Computed values

According to r2SCAN+rVV10, AlBa3P3 (space group Cmce) has a volume of 30.2 Å³ per atom. In experiments on it, the volume is 30.23 Å³/atom (200 K, diffraction).

According to r2SCAN+rVV10, Pb2Ca5S2I10 (space group P3m1) has a formation energy of -1.60 eV per atom.

At the PBE level, Na3SbS3 (space group R3c) shows a density of 2.76 g/cm³ and a cohesive energy of 3.04 eV/atom.

According to r²SCAN, Ir5OsHf2 (space group I4/mmm) has a density of 20.41 g/cm³, an energy above competing phases of 56 meV/atom, a cohesive energy of 7.77 eV/atom and a states at Fermi level of 0.71 per eV per atom.

At the r²SCAN level, Ga3CuNb2 (space group P6_3/mmc) shows a density of 8.57 g/cm³, an energy above competing phases of -38 meV/atom, a cohesive energy of 4.60 eV/atom and a states at Fermi level of 0.21 per eV per atom.

According to HSE06, WOBr3 (space group P4_2/mnm) has a computed least direct gap of 1.02 eV.

According to r2SCAN+U, MnNaF5 (space group C2/m) has a largest atomic moment of 2.43 μB, a magnetisation of 0.00 T and a lead of parallel spins over the best other order of -9 meV per magnetic atom.

At the r2SCAN+rVV10 level, FePS4 (space group I222) shows a largest atomic moment of 3.62 μB, a magnetisation of 0.00 T and a lead of parallel spins over the best other order of -40.2 meV per magnetic atom.

According to r²SCAN, ThCr2Si2-type Cu2BaS2 has an electronic permittivity by r2SCAN of 8.18.

According to r²SCAN, Mn3Si (space group Pm-3m) has a density of 6.51 g/cm³, a cohesive energy of 3.82 eV/atom and a states at Fermi level of 0.45 per eV per atom. In experiments on Mn3Si (high temperature form), the density is 6.6 g/cm³ (pycnometry).

According to r2SCAN+U, clinopyroxene FeNaGe2O6 has a computed least direct gap of 3.07 eV.

According to r²SCAN, Cu2CaO3 (space group Pmmn) has a spin polarisation of a current along its best direction of 0.0 %, a largest altermagnetic splitting of 0.00 eV and a mean altermagnetic splitting of 0.000 eV.